Simulation summary

## Fe5Zn2B2 [Cmce]
DFT (r2SCAN) results
atomic volume: 10.7 A^3/atom

## Cu2O [P21/m]
DFT (r2SCAN) results
atomic volume: 12.5 A^3/atom
experiment: Cu2O (Pn-3m): volume = 12.96 Å³/atom (diffraction)

## Ag1 Mo1 O6 Ti1 [P1, No. 1]
DFT (r2SCAN) results
atomic volume: 12.1 A^3/atom

## KLaZrO4 [P-421m]
DFT (r2SCAN) results
atomic volume: 16.1 A^3/atom

## La4AuSn8 [Pmm2]
DFT (r2SCAN) results
atomic volume: 29.1 A^3/atom

## La1 Ru1 Zn3 [P2₁/m, No. 11]
DFT (r2SCAN) results
atomic volume: 17.9 A^3/atom

## Er1 O8 P2 Tb1 [I4̄m2, No. 119]
DFT (r2SCAN) results
atomic volume: 11.8 A^3/atom

## Al3 Am1 Ca1 O7 [P2₁, No. 4]
DFT (r2SCAN) results
atomic volume: 12.8 A^3/atom

## Ba1 In2 Pt1 Sn1 [I4mm, No. 107]
DFT (r2SCAN) results
atomic volume: 27.1 A^3/atom

## Br4 K1 Na3 [Cmmm, No. 65]
r2SCAN+rVV10 results
atomic volume: 28.0 A^3/atom

## Ca1 Cs2 O6 Se2 [R3̄m, No. 166]
DFT (r2SCAN) results
atomic volume: 19.3 A^3/atom

## Al1 In1 S2 [I4/mcm, No. 140]
DFT (r2SCAN) results
atomic volume: 22.8 A^3/atom

## C1 Eu1 F3 Na2 O3 [Pbca, No. 61]
DFT (r2SCAN) results
atomic volume: 12.5 A^3/atom
experiment: volume = 12.52 Å³/atom (diffraction)

## Pd5Te2 [C2/m]
DFT (r2SCAN) results
atomic volume: 17.5 A^3/atom

## La3 Pu1 S4 [C2/m, No. 12]
DFT (r2SCAN) results
atomic volume: 24.8 A^3/atom

## Cs5 In1 P4 Se12 [P4₂/m, No. 84]
r2SCAN+rVV10 results
atomic volume: 32.8 A^3/atom

## Ta2NiRh [I4/mmm]
DFT (r2SCAN) results
atomic volume: 14.8 A^3/atom

## Ce2Cu2O2TeSe [P4mm]
DFT (r2SCAN) results
atomic volume: 18.9 A^3/atom

## Cs2MnNb6Cl18 [R-3]
r2SCAN+U results
atomic volume: 24.3 A^3/atom

## F3 I1 Sr2 [C2/m, No. 12]
DFT (r2SCAN) results
atomic volume: 22.1 A^3/atom

## Ba2 Pt6 Sn1 Zn1 [C2/m, No. 12]
DFT (r2SCAN) results
atomic volume: 22.9 A^3/atom

## Pd1 Zn8 Zr3 [R3m, No. 160]
DFT (r2SCAN) results
atomic volume: 15.8 A^3/atom

## B2 C1 Co2 Gd1 [I4/mmm, No. 139]
DFT (r2SCAN) results
atomic volume: 10.9 A^3/atom

## La7 Pt1 Rh4 [Cm, No. 8]
DFT (r2SCAN) results
atomic volume: 28.2 A^3/atom